Simulation summary

- Sr2H3B5O11 (C2), N_O (site 6 of 6), substituted fraction x = 1/22: M05 (remark: doubtful) computed largest eigenvalue gap in the neighborhood of the Fermi level 3.920 eV
- Ca2Cu2PAs (P-6m2), (11-20) face, film 6.1 angstroms in thickness: BEEF-vdW surface energy per unit area 1.05 J/m²
- YScN2 (C2), P substituting for N (site 1 of 3), 1 in 24: HSE06 energy of substitution 2.38 eV
- Mg5Zn2In (Fmmm), Au_In, substituted fraction x = 1/4: PBEsol electronic density of states near the Fermi level (within about 0.4 eV) 0.357 states/eV per atom
- AuCu (Pmma): SG4 electronic density of states near the Fermi level (within about 0.4 eV) 0.294 states/eV per atom
- Cr2TeO6 (P42/mnm), (001) surface, 13.7 Å film: HSE06 (remark: doubtful: the cell's symmetry or starting geometry may have kept it from a lower structure) minimum atomic pair distance r_min 1.577 Å
- Ni6InSn (P-6m2): MACE-MPA-0 (machine-learned potential) volume per atom 13.0 A^3/atom
- potassium silver trifluoride (Pnma): HSE06 (remark: doubtful: it includes the strain energy of another functional's geometry) E_form -1.80 eV per atom
- Al4PSb3 (R3m), neutral V_Sb (site 1 of 3), 32 atoms per supercell, pure elements as reference: r²SCAN E_f 3.76 eV
- rhombohedral BaBiO3 (R-3), Pb substituting for Bi (site 1 of 2), 1 in 6: r2SCAN+rVV10 energy of substitution 0.45 eV
- TiNb2Mo5 (I4/mmm), vanadium-on-titanium substitution, substituted fraction x = 1/4: HSE06 energy of substitution -0.17 eV
- Nb4VTl (Amm2): HSE06 computed band gap 0.00 eV
- Mn3ReO6 (P21/c): r2SCAN+rVV10 (remark: not the ground state; doubtful) max. atomic spin moment ms 4.245 μ_B [expt.: ordered moment = 4.5 μB (for Mn, the largest, on the perovskite's A sites, at 10 K, by neutron diffraction, on a powder)]
- Ti2Ru (Cmcm): PBEsol volume per atom 14.8 A^3/atom
- ZrTi3Ge2 (I4mm), neutral N_i, 30 atoms per supercell, pure elements as reference: HSE06 (remark: doubtful: it includes the strain energy of another functional's geometry) E_f -0.90 eV
- Tl2MnSnTe4 (I-42m), neutral V_Sn, 32 atoms per supercell, pure elements as reference: N12 (remark: not the ground state; doubtful: it includes the strain energy of another functional's geometry) E_f 2.21 eV
- Mg2Zn3S3Te2 (R3m), (11-20) face, film 8.2 angstroms in thickness: HSE06 computed Eg (direct) 3.033 eV
- Zr3Ta2AlC2 (P3m1), (11-20) surface, 7.9 Å film: MGGAC WF 3.27 eV
- TaTi2SiC4 (P3m1), Ge_C (next to 3 Si and 1 Ta), substituted fraction x = 1/16: TASK electronic density of states near the Fermi level (within about 0.4 eV) 0.203 states/eV per atom
- TaMo3S6Se2 (P-6m2), neutral S vacancy (site 2 of 3), 48-atom cell: r2SCAN+D3(BJ) average outward displacement of the defect's nearest neighbors -0.020 Å, largest host-atom relaxation distance 0.068 Å
- Ba3Mg2Cu2Sb4 (P-3m1), neutral V_Ba (9-fold site), 44 atoms per supercell, pure elements as reference: r2SCAN+D3(BJ) E_f 4.53 eV
- Ca2Ir3NiGe4 (C222), Sn_Ge (site 1 of 3), substituted fraction x = 1/12: HSE06 electronic density of states near the Fermi level (within about 0.4 eV) 0.440 states/eV per atom
- Ba2Y2Bi2S (I4/mmm), (100) face, film 5.2 angstroms in thickness: rev-vdW-DF2 electronic density of states near the Fermi level (within about 0.2 eV) 1.409 states/eV per atom
- BaCoNiP2 (I-4m2): PBEsol+DMFT maximum PM-phase persistent d-shell moment 0.266 μ_B, largest equal-time local magnetic moment of any d shell 1.421 μ_B, quasi-particle mass in units of the bare band mass 1.292
- H4MnPO5F (P-1): r²SCAN max. atomic spin moment ms 4.428 μ_B
- Ga4SnSb2Te (I-42m), I_Te, substituted fraction x = 1/4: r²SCAN a-axis lattice constant 6.207 Å, unit-cell parameter c 12.47 Å, ⟨d⟩ from the doped site to its 4 NNs 2.980 Å, change in cell volume per atom 2.176 %
- Ta3V8Au (P3m1), neutral Vac_Ta (next to 1 Au, 3 Ta and 12 V), 36 atoms per supercell, pure elements as reference: optB86b-vdW (remark: doubtful: it includes the strain energy of another functional's geometry) E_f 5.05 eV
- uranyl difluoride, S_F in a sheet, substituted fraction x = 1/14: HSE06 (remark: doubtful: the result may have an error that comes from the set-up or the analysis) EA 7.27 eV
- Rb2PtAs2 (Cmcm), (100) surface, 6.6 Å film: r²SCAN surface energy per unit area 0.18 J/m²
- MnBi2GeS6 (R3), neutral S vacancy (2-fold site), 30-atom cell: r²SCAN (remark: not the ground state; doubtful: the cells may differ in a second way, such as a distortion that only some of them made, so their differences needn't come from the stated change) average outward displacement of the defect's nearest neighbors 0.177 Å, largest host-atom relaxation distance 0.434 Å
- antarcticite (CaH12O6Cl2), neutral H_i, 42 atoms per supercell, pure elements as reference: SevenNet-l3i5 (machine-learned potential) (remark: doubtful: the cell's symmetry or starting geometry may have kept it from a lower structure) E_f 0.83 eV
- Cu6TaVTe8 (P-4m2), neutral Vac_Cu (site 1 of 3), 32 atoms per supercell, pure elements as reference: PBEsol E_f 0.93 eV